## Ac49Ru in R-3m, rhombohedral
DFT-PBEsol results
theoretical electronic band gap: 0.00 eV

## Y3MgN in Pm-3m, cubic
r2SCAN+rVV10 results
compression modulus: 76 GPa

## (011)-oriented ZnSn3O7 surface in P-1, triclinic
DFT-r2SCAN results
surface energy: 1.16 J m-2

## La3ThN4 in Pm-3m, (100) surface
DFT-r2SCAN results
non-dissociative NH3 adsorption energy with the r2SCAN functional: -0.68 eV

## BaSc4Fe2Sb2 in P4/mmm
DFT-r2SCAN results
mean atomic volume: 24.8 Å³/atom

## Ru2Re3O12 in Cmm2
DFT-r2SCAN results
mean atomic volume: 10.8 Å³/atom

## trimagnesium dinitride (Mg3N2) in Amm2, orthorhombic
DFT-r2SCAN results
formation energy: -0.78 eV atom⁻¹
observed: Mg3N2 (Ia-3): formation enthalpy -461.2 kJ/mol (298 K)

## silicon(IV) sulfide (SiS2) in P21/c, monoclinic
r2SCAN+D4 results
mean atomic volume: 23.8 Å³/atom
observed: SiS2 (I-42d): volume 21.34 Å³/atom (diffraction)

## Y3C4I2 in Cmc21, orthorhombic
rev-vdW-DF2 results
mean atomic volume: 20.6 Å³/atom

## GdAsO4 in I41/a
DFT-r2SCAN results
magnetization M: 0.00 μB/atom

## (100)-oriented LuScCu4 surface in F-43m, cubic
RPBE results
C adsorption energy (RPBE): 2.15 eV

## cupric chromate (CuCrO4) in P-1, triclinic, (010)-oriented surface
r2SCAN+U+rVV10 results
surface energy: 0.46 J m-2

## PaSiSe in P4/nmm, tetragonal
DFT-r2SCAN results
formation energy: -1.05 eV atom⁻¹

## GeSi3O8 in P-4
DFT-HSE06 results
theoretical electronic band gap: 7.02 eV

## RbHgBr3 in P4/mmm
r2SCAN+rVV10 results
theoretical electronic band gap: 1.18 eV

## (001)-oriented RbTlTi2O5 surface in Cm, monoclinic
DFT-r2SCAN results
surface energy: 0.25 J m-2

## Ba3SrAg8Si4S16 in F222, orthorhombic
DFT-r2SCAN results
r2SCAN high-frequency relative permittivity: 5.76

## Be3Si3B2N8 in Pc, monoclinic
DFT-HSE06 results
mean atomic volume: 7.6 Å³/atom

## CsRbNi18In16Sb4 in R3m, rhombohedral
r2SCAN+rVV10 results
average surface energy γ_avg of the Wulff particle: 0.31 J m-2
fraction of the Wulff shape covered by the predominant {hkl} family: 83 %
flatness of the Wulff polyhedron: 8.62
degree of elongation of the equilibrium particle shape: 1
sphericity Ψ of the equilibrium particle shape: 0.47

## SrCaLaCu2ZnSi3 in P63mc, (0001) surface
DFT-r2SCAN results
surface energy: 1.11 J m-2

## Ca12Mg6Sb4As2S9 in C2/m, monoclinic
r2SCAN+rVV10 results
mean atomic volume: 24.5 Å³/atom

## CrMn4Si2 in Ibam, orthorhombic
DFT-r2SCAN results
mass per unit volume: 5.80 g/cm³
ΔE vs. competing phases: 82 meV per atom
cohesive energy E_c: 3.89 eV atom⁻¹
N(E_F): 0.53 per eV per atom

## K2Hf3Pd9As3P4 in P21/m, monoclinic
r2SCAN+rVV10 results
magnetization M: 0.00 μB/atom

## Ti6TlB11 in R-3m, rhombohedral
DFT-r2SCAN results
average surface energy γ_avg of the Wulff particle: 0.73 J m-2
fraction of the Wulff shape covered by the predominant {hkl} family: 85 %
flatness of the Wulff polyhedron: 11.64
degree of elongation of the equilibrium particle shape: 1